DFT results

With CHGNet 0.3.0 (machine-learned potential), we obtain for Se (P3121) (at 4 GPa) an enthalpy relative to the P3221 structure of 0.000 meV/atom.
Calculations on rock-salt ScSb (Fm-3m) with PET-OMAD-S (machine-learned potential) yield a volume of 24.4 Å³/atom. Experiment gives ScSb (Fm-3m) a volume of 25.14 Å³/atom (diffraction).
With revTPSS, we obtain for K2TaNbS6 (Pmm2, #25) (remark: doubtful: it includes the strain energy of another functional's geometry) an energy of formation of -0.97 eV/atom.
Calculations on Ga2AlAs3 (P3m1, #156) (+1.5% biaxial strain in the (0001) plane) with r²SCAN+rVV10 yield an energy relative to the unstrained cell of 5.036 meV/atom and a mean in-plane stress, positive in tension of 2.428 GPa.
Calculations on a 2D slab of SnS2 (+2% biaxial strain in its plane) with DFT-PBE yield an ionization energy of 6.94 eV.
With optB88-vdW, we obtain for BAl3Sb4 (Pmm2, #25) a density of states within about 0.2 eV of the Fermi level of 0.294 states/eV per atom.
With DFT (LDA), we obtain for diamond-cubic Ge a shear modulus (Hill average) of 55.35 GPa, a Young's modulus (Hill average) of 132.5 GPa, an elastic constant C11 of 128.0 GPa, an elastic constant C12 of 45.39 GPa and an elastic constant C44 of 67.34 GPa. As measured, it has a shear modulus of 54.8 GPa, a Young's modulus of 131.7 GPa (298 K), a C11 of 129 GPa (diamond), a C12 of 48.23 GPa (single crystal, 298 K) and a C44 of 67.1 GPa (single crystal, 298 K).
With DFT-PBEsol, we obtain for HfNF (F-43m, #216) (-1.2% uniaxial strain along [111]) a static permittivity of 29.3.
Calculations on GaAlO3 (Cm, #8) (-4.5% biaxial strain in the (001) plane, other dimensions held) with GLLB-SC yield a calculated smallest direct gap of 6.782 eV. In experiments on GaAlO3 (alloy, R-3c), the band gap is 6.45 eV (film, XPS energy-loss onset).
With SevenNet-0 (machine-learned potential), we obtain for TaW (Cmmm, #65) (+1% uniaxial strain along [010]) a volume of 17.1 Å³/atom.
With DFT-PBE, we obtain for Sn2Si2Ge3C (Fmm2, #42) a density of states at the Fermi level of 0.019 states/eV per atom.
With DFT-PBEsol, we obtain for TbAg2Ga (Fm-3m, #225) (-1.6% uniaxial strain along [001]) a net moment of 1.49 μB/atom.
With r²SCAN+D3(BJ)-ATM, we obtain for 1T-HfS2 (P-3m1, #164) (-1% uniaxial strain along [1-100]) an energy relative to the unstrained cell of 1.025 meV/atom and a uniaxial stress, positive in tension of -1.457 GPa.
With DFT-r2SCAN, we obtain for GeSb2Se4 (I-4m2, #119) (remark: doubtful: it includes the strain energy of another functional's geometry) an energy of formation of -0.13 eV/atom.
Calculations on AgTe3 (Im-3m) (+0.75% uniaxial strain along [111]) with MACE-MPA-0 (machine-learned potential) yield a volume of 29.0 Å³/atom. Measurements on unstrained AgTe3 (R3m) find a volume of 28.44 Å³/atom (diffraction).
Calculations on Sr2PbSnO6 (Fm-3m, #225) with rSCAN (remark: doubtful: it includes the strain energy of another functional's geometry) yield an energy of formation of -2.16 eV/atom.
Calculations on fluorite-type SiO2 (Fm-3m, #225) with rigid-ion Morse (force field) yield an energy relative to the anatase structure of 935.5 meV/atom.
Calculations on ScAlO3 (I4/mcm, #140) with SevenNet-0+D3(BJ) (machine-learned potential) yield an energy of formation of -3.22 eV/atom.
With HSE06+SOC, we obtain for PbO (P4/nmm, #129) a calculated smallest direct gap of 3.029 eV. Measurements on it find a smallest direct gap of 2.84 eV (300 K, optical absorption).
With DFT-PBEsol, we obtain for PbZrO3 (Amm2) (-1.6% biaxial strain in the (010) plane) a calculated smallest direct gap of 2.812 eV.
With PBE+D3(BJ), we obtain for Hf2SSe2Te (P3m1, #156) (at 1.5 GPa) a density of states within about 0.2 eV of the Fermi level of 0.210 states/eV per atom.
With DFT-HSE06, we obtain for Pb2ZrTiO6 (P4mm, #99) (-2% biaxial strain in the (001) plane) a calculated band gap of 3.79 eV.
With DFT-PBE, we obtain for CsLaZr2O6 (Amm2, #38) a longest distance from Cs to its first shell of neighbours of 3.700 Å.
With DFT-PBEsol, we obtain for Na3V6N11 (P4bm, #100) (+3.6% biaxial strain in the (100) plane) a volume of 14.4 Å³/atom.